Computed values

The (100) surface plane of Pd2AsTe (#14) (8.1 Å slab) was studied in DFT-HSE06, where its density of electronic states g(E) within roughly 0.2 eV on either side of the Fermi level equals 0.289 states/eV per atom.
Within PBEsol+DMFT, the (100) surface of YCoSn (Pnma) (3.6 Å film) is found to have a largest local d moment surviving at long times in the paramagnet of 0.137 μB and a largest instantaneous d-electron local moment of 1.407 μB.
Within r²SCAN+D3(BJ), a substitutional Al impurity at the Ga site (Al_Ga) (site 2 of 4) in ordered In0.5Ga0.5Se0.125Te0.875 (#6) (substitution level 1/8) is found to have an energy of substitution of -0.08 eV.
The (11-20) surface plane of Ta3WC3 (#160) (7.7 Å slab) was studied in HISS, where its work function equals 3.98 eV.
Within r²SCAN+D4, the (110) surface of GaAl4N5 (I4/m) (9.1 Å film) is found to have a conduction band minimum below the vacuum level of 2.46 eV.
A sheet of monoclinic VTe2 (C2/m) (1 layer) was studied in rMS-RPBEl, where its work function equals 4.78 eV. In the lab, VTe2 (P-3m1) shows a work function of 4.7 eV (film, 1 layer, (001) face, 300 K, synchrotron photoemission).
Within DFT-HSE06, the (001) surface plane of Ba2Mg2ScBi4 (#12) (7.2 Å slab) (remark: doubtful: it includes the strain energy of another functional's geometry) is found to have a surface formation energy of 0.45 J m⁻².
A neutral vacant Te site (Va_Te) (site 1 of 3) in ordered HfSe1.4Te0.6 (#8) (30 atoms per supercell) was studied in r²SCAN+D3(BJ), where its average nearest-neighbor outward relaxation at the defect site equals 0.317 Å and its max. displacement of host atoms equals 0.340 Å.